## Pt4Co2Cu3 (C2/m)
EAM (force field) results
G_VRH: 53.28 GPa
Hill Young's modulus E_H: 146.7 GPa
largest normal-mode wavenumber at the simulation cell's Brillouin-zone center: 241.2 cm⁻¹
Poisson's ratio ν_H in the Hill approximation: 0.376
speed of sound (longitudinal, polycrystalline): 4.107 km/s
S-wave velocity of the polycrystalline material: 1.828 km/s

## Al8Cd2Sb2AsP5Se2 (Pm)
r2SCAN+D3(BJ) results
remark: doubtful: it includes the strain energy of another functional's geometry
E_f: -0.57 eV/atom

## radium oxide (P63/mmc), (11-20)-oriented surface, 11.6 Å film
TASK results
valence band maximum below the vacuum level: 1.44 eV

## Mg2Pb (Fm-3m)
TPSS results
density of states N(E) averaged over approximately E_F ± 0.4 eV: 0.163 states/eV per atom

## Pd5YMgAs2 (P4/mmm)
r²SCAN results
bulk modulus B: 130 GPa

## BiCoLa3 (I4/mcm), (100)-oriented surface, 11.2 Å film
HSE results
calculated E_g: 0.00 eV

## TlY2CsSe4 (P-6m2)
optPBE-vdW results
remark: doubtful: it includes the strain energy of another functional's geometry
E_f: -1.65 eV/atom

## MnSbO4 (P2/c)
HSE results
highest spin magnetic moment among all atomic sites: 3.493 μB

## Bi3La8Te4Se (R-3m), neutral Se on the Te site (SeTe) (site 1 of 2), 32-atom cell
r2SCAN+D3(BJ) results
density of states N(E) averaged over approximately E_F ± 0.4 eV: 0.554 states/eV per atom

## Ag7Au4 (P-6m2)
optB86b-vdW results
density of states N(E) averaged over approximately E_F ± 0.4 eV: 0.288 states/eV per atom

## YSc3O6 (Pmn21)
r²SCAN results
elastic Debye temperature θ_D: 514.8 K

## NiSi2 (Fm-3m)
MACE-MPA-0 (machine-learned potential) results
volume: 13.5 A^3/atom
observed: volume = 13.17 Å³/atom (diffraction)

## Zn2NBr (Pna21), (100)-oriented surface, 12.4 Å film
HISS+SOC results
calculated minimum vertical band gap: 3.394 eV
observed: bulk Zn2NBr (Pna21): band gap = 3.28 eV

## ordered In0.4Al0.6As (Cm), neutral Al on the As site (AlAs) (site 3 of 5), 30-atom cell
HSEsol results
calculated widest gap in the density of states around E_F: 0.669 eV
highest spin magnetic moment among all atomic sites: 0.187 μB

## NbNi (P4/mmm), (110) surface, 13.4 Å film
HSE results
calculated E_g: 0.00 eV

## ZnLiRbO2 (I-4m2)
r²SCAN results
volume: 14.0 A^3/atom

## IrFeRuSi (F-43m), (110)-oriented surface, 8.3 Å film
HSE results
work function Φ: 4.77 eV

## V2Pd3S8, 2D sheet
HSE results
CBM depth below vacuum: 4.85 eV

## CdPb3SSe3 (Imm2), 2D sheet, 1 layer
SCAN results
remark: doubtful
valence band maximum below the vacuum level: 4.73 eV

## Al5CuCo (R3m), (11-20)-oriented surface, 5.6 Å film
r²SCAN results
density of states N(E) averaged over approximately E_F ± 0.2 eV: 0.404 states/eV per atom
electron spin polarization in an energy window around E_F: 3.90 %
highest spin magnetic moment among all atomic sites: 1.728 μB

## Ca3Cu8Ga3 (P-1), Hf substituting for Ca (15-fold site), 1 in 6
HSE results
density of states N(E) averaged over approximately E_F ± 0.4 eV: 0.344 states/eV per atom

## Mg2CdZnSe4 (I-42m)
TM results
remark: doubtful: it includes the strain energy of another functional's geometry
E_f: -0.90 eV/atom

## ScSbTe (Pnma), (100)-oriented surface, 15.0 Å film
GGA-PBEsol results
work function Φ: 4.72 eV

## magnesium dicarbide (P42/mnm), Ba substituting for Mg (BaMg), 1 in 8
HSE results
substitutional energy: 0.96 eV